Formula	Space group	Case	Method	Remark	Result	expt.
AlGaSeS	Pm	-	BLYP+D3(BJ)	-	mean electronic relative permittivity 6.625; long-wavelength refractive index (mean over directions) 2.574	-
Hg2SeS	P-4m2	-	PET-OMat-S (machine-learned potential)	-	volume 28.9 Å³ per atom	-
CuIn2Sn2	Fmm2	-	HSE06	-	calculated band gap 0.00 eV	-
PtNb3Hf2	R-3m	-	PBEsol	without LO-TO splitting	top optical phonon 304 cm⁻¹	-
AgYAs	P6_3/mmc	-	WC	-	volume 20.5 Å³ per atom	-
Cd7Se4Te3	R3m	-	r²SCAN	-	density 7.011 g/cm³; mean distance to the nearest neighbour 2.904 Å; lattice constant a 4.130 Å; lattice constant c 71.45 Å; mean distance from the Cd site to its 6 nearest neighbours 2.931 Å	-
Sr2Au4ZnAgAl4	C2/m	-	r²SCAN	-	volume 21.0 Å³ per atom	-
SnCd2GeP4	I-4	biaxially strained by +3.6% in the (100) plane	LDA	-	energy relative to the unstrained cell 16.81 meV/atom; mean in-plane stress, positive in tension 3.219 GPa	-
ZnMgO2	P4/nmm	biaxially strained by -3% in the (001) plane	PBEsol	-	energy relative to the unstrained cell 18.06 meV/atom; mean in-plane stress, positive in tension -10.24 GPa	-
orthorhombic MgSiN2	Pna21	+2.25% biaxial strain in the (100) plane	MS-PBEl	-	volume 11.1 Å³ per atom	-
PtRh2Ru	I-4m2	+0.5% strain applied along the [001] axis	PBEsol	-	density of states within about 0.2 eV of the Fermi level 1.179 states/eV per atom; mean Fermi velocity 4.492 10⁵ m/s; energy relative to the unstrained cell 0.351 meV/atom; uniaxial stress, positive in tension 1.710 GPa	-
InPt2Ti	Fm-3m	-	GAM	without LO-TO splitting	top optical phonon 197 cm⁻¹	-
GaInTe2	P3m1	biaxially strained by -1.2% in the (0001) plane	r2SCAN+D3(BJ)	-	energy relative to the unstrained cell 2.396 meV/atom; mean in-plane stress, positive in tension -0.986 GPa	-
CuAl	I4_1/amd	-	HISS	-	density of states within about 0.2 eV of the Fermi level 0.274 states/eV per atom; mean Fermi velocity 10.64 10⁵ m/s	-
MnS2	R-3m	biaxially strained by +3.6% in the (0001) plane	LDA	without LO-TO splitting	top optical phonon 351 cm⁻¹	unstrained MnS2 (pyrite, Pa-3): highest zone-centre phonon 480 cm⁻¹ (powder, Raman scattering in diamond anvil cell)
CdBeGeS3O	P1	-	DD-RSH-CAM	-	calculated band gap 3.56 eV	-